compound & symmetry & case & experiment & theory & remark & result \\
\hline
orthorhombic Nb$_{3}$B$_{4}$ & Immm, No. 71 & - & - & v2-sregTM & - & DOS near E$_{F}$ (about ±0.2 eV) 0.294 states/eV per atom \\
Ca2Ag & P-62m & - & - & DFT-r2SCAN & - & energy relative to the I4/mcm phase 0.5 meV per atom \\
tetragonal CaCoFeGe2 & I-4m2 & - & - & PBEsol+DMFT & - & calculated energy band gap 0.00 eV \\
Ru3Co2Al5 & R-3m & - & - & PET-OMat-S (machine-learned potential) & - & atomic volume 12.8 Å³/atom \\
orthorhombic BiLuLa$_{3}$Sb$_{3}$ & Amm2, No. 38 & - & - & DFT-r2SCAN & - & enthalpy of formation -1.38 eV atom⁻¹ \\
ZrRhP & Pnma & - & - & DFT (LDA) & doubtful: it includes the strain energy of another functional's geometry & enthalpy of formation -1.41 eV atom⁻¹ \\
monoclinic NbLu$_{2}$LiO$_{6}$ & P2$_{1}$/c, No. 14 & biaxially strained by +0.8% in the (010) plane & - & r2SCAN+SOC & - & atomic volume 11.7 Å³/atom \\
tetragonal CO$_{2}$ & P4$_{2}$/mnm, No. 136 & P = 2 GPa & - & rVV10 & doubtful: two programs disagree under rVV10 & hole eff. mass (directional harmonic avg.) 2.359 m_0 \\
rhombohedral Zn$_{6}$MgS$_{6}$Se & R3m, No. 160 & - & - & DFT-HSE06 & - & a-axis lattice constant 3.885 Å; unit-cell edge length c 66.75 Å; density 3.928 g cm⁻³; average distance from each atom to its closest neighbor 2.362 Å; shortest Mg–X distance (X in the first shell) 2.406 Å; largest Mg–ligand distance in the first coordination shell 2.455 Å \\
rhombohedral CdB$_{2}$GeO$_{6}$ & R$\bar{3}$, No. 148 & - & - & MACE-MPA-0 (machine-learned potential) & - & atomic volume 10.1 Å³/atom \\
orthorhombic Nb$_{11}$Ti & Cmmm, No. 65 & [100] axis strained uniaxially by -1% & - & DFT-HSE06 & - & DOS near E$_{F}$ (about ±0.4 eV) 1.173 states/eV per atom \\
tetragonal Al$_{4}$Ni$_{2}$CoMn & P4/mmm, No. 123 & - & - & r2SCAN-L & doubtful: it includes the strain energy of another functional's geometry & enthalpy of formation -0.53 eV atom⁻¹ \\
monoclinic C$_{3}$H$_{9}$ClPb & P2$_{1}$/m, No. 11 & P = 4 GPa & - & optB88-vdW & doubtful & hole eff. mass (directional harmonic avg.) 1.966 m_0 \\
orthorhombic Ta$_{2}$NiO$_{6}$ & Cmmm, No. 65 & - & - & MACE-MPA-0 (machine-learned potential) & not the ground state; without LO-TO splitting & highest phonon wavenumber at q = 0 (without LO–TO splitting) 866 cm⁻¹ \\
tetragonal Bi$_{2}$ScO$_{4}$Cl & P4/mmm, No. 123 & - & - & DFT-r2SCAN & - & hole eff. mass (directional harmonic avg.) 0.888 m_0; modulus of rigidity (Hill average) 43.94 GPa; polycrystalline Young's modulus (Hill) 112.2 GPa; C$_{11}$ 187.7 GPa; C$_{12}$ 110.9 GPa \\
Ga2AlN2P & P3m1 & at 5 GPa & - & M06-SX & - & calculated energy band gap 0.00 eV \\
CsCl-type RuV & - & initial symmetry P4/mmm & - & PET-OMat-S (machine-learned potential) & - & modulus of rigidity (Hill average) 68.56 GPa; polycrystalline Young's modulus (Hill) 186.8 GPa; C$_{11}$ 285.0 GPa; C$_{12}$ 197.5 GPa; C$_{44}$ 92.66 GPa; energy per atom referenced to the CsCl-type structure 0.00 meV per atom \\
monoclinic C$_{11}$H$_{7}$N & P2$_{1}$, No. 4 & - & - & rVV10 & - & average electron effective mass 2.94 m_0 \\
orthorhombic Sr$_{2}$P$_{2}$O$_{5}$ & Immm, No. 71 & - & - & DFT (LDA) & doubtful: the gap is so narrow that the bands may be inverted & hole eff. mass (directional harmonic avg.) 0.559 m_0 \\
monoclinic C$_{12}$H$_{6}$N$_{2}$O$_{2}$S & P2$_{1}$/c, No. 14 & P = 6 GPa & - & PBE0 & - & calculated energy band gap 3.13 eV \\
tetragonal NbYO$_{4}$ & I4$_{1}$/a, No. 88 & biaxially strained by -1% in the (001) plane & - & PET-MAD-S 1.6 (machine-learned potential) & - & strain energy per atom 2.572 meV per atom; average in-plane stress (σ$_{xx}$ + σ$_{yy}$)/2 (tensile > 0) -3.381 GPa \\
cubic Zn$_{3}$BeSe$_{4}$ & P$\bar{4}$3m, No. 215 & [001] axis strained uniaxially by +3% & - & DFT-HSE06 & - & average electron effective mass 0.16 m_0 \\
tetragonal AgRaSH & P4/nmm, No. 129 & - & - & PET-MAD-S 1.6 (machine-learned potential) & without LO-TO splitting & highest phonon wavenumber at q = 0 (without LO–TO splitting) 880 cm⁻¹ \\
trigonal Zn$_{2}$PbBaO$_{2}$S$_{2}$ & P3m1, No. 156 & - & - & vdW-DF3-opt2 & doubtful & hole eff. mass (directional harmonic avg.) 1.254 m_0 \\
tetragonal Ag$_{7}$Co & I4/mmm, No. 139 & - & - & vdW-DF2 & doubtful: it includes the strain energy of another functional's geometry & enthalpy of formation 0.32 eV atom⁻¹ \\
rhombohedral Tl$_{2}$LaNaI$_{6}$ & R3, No. 146 & - & - & DFT-PBEsol & - & enthalpy of formation -1.26 eV atom⁻¹ \\
rhombohedral PdNa$_{2}$I$_{6}$ & R$\bar{3}$, No. 148 & - & - & HSE06+D3(BJ) & - & calculated energy band gap 0.91 eV \\
tetragonal V$_{5}$BaO$_{8}$ & P4/m, No. 83 & - & - & r2SCAN+D3(BJ) & - & enthalpy of formation -2.64 eV atom⁻¹ \\
rhombohedral AgRuF$_{6}$ & R$\bar{3}$, No. 148 & [0001] axis strained uniaxially by +2.4% & - & DFT-HSE06 & - & magnetic moment 0.38 μB/atom \\
C22H12S4 & P-1 & at 4 GPa & C22H12S4 (P-1) at ambient pressure: volume 10.92 Å³/atom (93 K, diffraction) & r2SCAN+D3(BJ) & doubtful: the cell isn't fully relaxed & atomic volume 9.2 Å³/atom \\
trigonal Al$_{4}$In$_{2}$P$_{3}$Sb$_{3}$ & P3m1, No. 156 & biaxially strained by -1% in the (0001) plane & - & DFT-r2SCAN & - & a-axis lattice constant 4.167 Å; unit-cell edge length c 20.84 Å; density 4.217 g cm⁻³; average distance from each atom to its closest neighbor 2.490 Å; shortest Al–X distance (X in the first shell) 2.355 Å; largest Al–ligand distance in the first coordination shell 2.661 Å \\
tetragonal Ti$_{2}$Ca$_{2}$As$_{2}$OCl$_{2}$ & I4/mmm, No. 139 & biaxially strained by +0.75% in the (001) plane & - & DFT-HSE06 & - & magnetic moment 0.21 μB/atom \\